Formula, Space group, System, Method, Remark, Result, experiment
argutite (GeO2), -, "Ni-for-Ge substitution, q = 0", r2SCAN meta-GGA, such values missed their lab check, O 1s binding-energy shift from the defect-free crystal in the initial-state approximation (average of 6 atoms 1.9 Å from the defect center) 0.19 eV; Ge 2p binding-energy shift from the defect-free crystal in the initial-state approximation (average of 2 atoms 2.9 Å from the defect center) -0.10 eV; O 1s binding-energy shift from the defect-free crystal in the initial-state approximation (average of 4 atoms 3.4 Å from the defect center) -0.02 eV; Ge 2p binding-energy shift from the defect-free crystal in the initial-state approximation (average of 3 atoms 3.4 Å from the defect center) -0.02 eV, -
α-cristobalite SiO2(101) with 4.9 single silanols per nm², -, "reaction O-H* + Al(OMe)3 → O-Al(OMe)2* + MeOH (first ligand exchange), 1.63 nm² cell", r2SCAN+rVV10, -, "post-reaction HOMO level of the slab relative to E_vac (any gaseous by-product removed) -6.95 eV; slab LUMO energy relative to vacuum after the reaction step (any gaseous product removed) -1.55 eV; Δμz per cell (z outward, surface after the step minus surface before, any gaseous product removed) 0.17 e Å", -
SiH3SiH2 adsorbed on Si-terminated CoSi2(111) precovered with 2.7 Me-amd per nm², -, "1.49 nm² cell, Me-amd: N,N'-dimethylacetamidinate", optB88-vdW//rev-vdW-DF2, "the same calculation in rev-vdW-DF2 missed its lab check on clean surfaces; the layer rearranges into a higher form than its reference, and a lower one may exist; the layer has a lower arrangement that the search missed", formation energy ΔEf with respect to gaseous SiH4 and H2 -0.70 eV, -
MoN, Pnma, "Cl migration by the interstitial mechanism, at rest Cl takes a site of N and pushes that atom out", RPBE on rescaled r2SCAN geometries, "not checked against measurements; the small cell strains the interstitial, raising its energy; the small cell strains the saddle, raising its energy; an unconverged hop may be higher; a lower path may have been missed", classical energy barrier to three-dimensional migration (no ZPE) 4.73 eV; energy barrier to diffusion in 3D with zero-point vibrational energy from r2SCAN 4.71 eV, -
Ru, P63/mmc, Rh at a substitutional site, r2SCAN meta-GGA, not checked against measurements, E_sol(Rh) vs. bulk Rh 0.00 eV, -
Mo5Si3, I4/mcm, in the W5Si3 structure, DFT (PBEsol), -, lattice constant a 9.608 Å; lattice parameter c 4.872 Å, "a = 9.648, c = 4.908 Å (powder XRD)"
Ge(001)-(2×1) surface terminated with hydrogen except at the reaction site, -, "band of the antisymmetric deformation of GeH3 bonded to Ge (4 modes per cell) at the reacting site after the step Ge2H6(g) → GeH3* + GeH3* (at the two atoms of one dimer (bare Ge and bare Ge)), A_cell = 2.6 nm²", DFT (PBEsol), "not checked against measurements; the product may have lower forms; rough, from few k-points", IR band intensity per simulation cell (sum over both field directions parallel to the surface) 270 km/mol, -
isolated Ni adatom on Ni(111) biaxially compressed by 3%, -, -, r2SCAN+rVV10, this method missed its lab check on metal adatoms, adsorption energy referenced to the isolated gas-phase atom (negative if bound) -3.579 eV, -
the gas-phase ligand exchange Pt(CH3)2(cod) + GeH4 → PtH(CH3)(cod) + GeH3CH3, -, "cod: 1,5-cyclooctadiene", PBE0-D3(BJ)//ωB97X-D3(BJ), not checked against measurements, "TS enthalpy at 298 K relative to separated reactants (singlet pathway, step 1 of 2) 52.8 kJ mol⁻¹", -
pristine (111) facet of Pt, -, "ordered monolayer of the amine C8H19N (R-NH2 → RNH2*, R = octyl), molecules packed at 3.75 per nm², 1 to a cell", rev-vdW-DF2, this kind of calculation missed its lab check; such changes were mostly too negative, work-function modification Δϕ due to the coating -3.16 eV, -
CCHCHCC adsorbed on Rh(211) precovered with 16.9 O per nm², -, 1.07 nm² cell, optB88-vdW//rev-vdW-DF2, "the same calculation in rev-vdW-DF2 missed its lab check on clean surfaces; the surface itself rearranges; the layer rearranges into a higher form than its reference, and a lower one may exist; the layer has a lower arrangement that the search missed; may include a further rebuilding of the surface; the layer is metastable", formation energy ΔEf with respect to gaseous CH4 and H2 7.40 eV; change in adsorption energy relative to the clean surface (positive = weaker binding) 2.25 eV, -
Hf at the Σ5 (210)[001] symmetric tilt grain boundary in fcc Cu, -, "substituting for Cu 1.1 Å from the boundary plane, one solute atom per 0.86 nm²", r2SCAN meta-GGA, this method missed its lab check, "solute binding energy relative to a substitutional site in bulk Cu, negative if bound -0.13 eV", -